| Crystal | Symmetry | Functional | Remark | Result | observed |
|---|---|---|---|---|---|
| CuDyPbSe3 | Pnma, orthorhombic | r2SCAN meta-GGA | - | compression modulus 52 GPa | - |
| Ni4YAs2 | P42/mnm, tetragonal | r2SCAN meta-GGA | - | compression modulus 160 GPa | - |
| SnLa3KTe3 (101) surface | P21/m, monoclinic | r2SCAN+rVV10 | - | surface energy σ 0.53 J m-2 | - |
| MgCs2F4 | I4/mmm, tetragonal | HSE06 hybrid DFT | - | computed band gap Eg 8.45 eV | - |
| VCuF6 | P-1, triclinic | HSE06 hybrid DFT | - | computed smallest direct gap 3.41 eV | - |
| InAs3O9 | R-3m, rhombohedral | r2SCAN+rVV10 | - | shear modulus μ 78 GPa; tensile modulus 200 GPa | - |
| Ga2SeS2 | P-3m1, trigonal | r2SCAN+rVV10 | - | net magnetization 0.00 μ_B/atom | - |
| CaHf7O15 | P1 | r2SCAN meta-GGA | - | D_calc 9.46 g/cc; E_hull (compound itself excluded from the hull) 58 meV atom⁻¹; cohesive energy 7.59 eV/atom | - |
| InHfAu2 | Fm-3m, cubic | r2SCAN meta-GGA | - | V/N 19.1 Å3/atom | volume 17.28 Å³/atom (diffraction) |
| FeMnZr | Imma, orthorhombic | r2SCAN meta-GGA | - | formation energy per atom -0.13 eV/atom | - |
| Hf12N15H | R3, rhombohedral | r2SCANh | - | V/N 10.9 Å3/atom | - |
| HfN | P63/mmc, hexagonal | r2SCAN meta-GGA | - | D_calc 13.76 g/cc; E_hull (compound itself excluded from the hull) 32 meV atom⁻¹; cohesive energy 7.46 eV/atom; DOS at EF 0.31 per eV per atom | HfN (Fm-3m): density 14 g/cm³; HfN (NaCl type, Fm-3m): cohesive energy 8.03 eV per atom |
| ZnCu2Se2 (101) surface | P-4m2, tetragonal | r2SCAN meta-GGA | perhaps lowered by a distortion | surface energy σ 0.26 J m-2 | - |
| In2C3N6 | P321, trigonal | r2SCAN+rVV10 | - | net magnetization 0.00 μ_B/atom | - |
| Zr2MgLi2N4 | R-3m, rhombohedral | r2SCAN meta-GGA | - | V/N 10.7 Å3/atom | - |
| BeSr2Sb2 | P42/mcm, tetragonal | r2SCAN+rVV10 | - | formation energy per atom -0.88 eV/atom | - |